Simulation summary

With HSE06+D3(BJ), we obtain for chromium substituting for molybdenum (Cr_Mo) (next to 3 S and 3 Se) in MoSSe (P3m1) (1 out of 12) a calculated widest gap near the Fermi level of 0.910 eV and a calculated gap between filled and empty levels of 0.910 eV. Measurements on MoSSe (Janus 1H monolayer, P3m1) find an optical gap of 1.75 eV (monolayer, 77 K, photoluminescence).
With HSE, we obtain for the neutral gallium vacancy (V_Ga) (site 3 of 3) in GaAlAs2 (gallium aluminum arsenide) (Pm) (48-atom cell, μi = μi(pure element)) (remark: doubtful: it includes the strain energy of another functional's geometry) a defect formation energy of 4.74 eV.
With GGA-PBEsol, we obtain for a neutral V-on-Ag antisite in SrAgVTe3 (P21/m) (24-atom cell) a density of states within about 0.4 eV of the Fermi level of 0.493 states/eV per atom, a spin polarisation near the Fermi level of 88.57 %, a net spin moment of the cell of 12 μB and a largest spin moment on one atom of 2.304 μB.
With r²SCAN, we obtain for the PdAsO4 (110) surface (I4_1md) (9.2-Å-thick slab) a calculated band gap of 0.00 eV.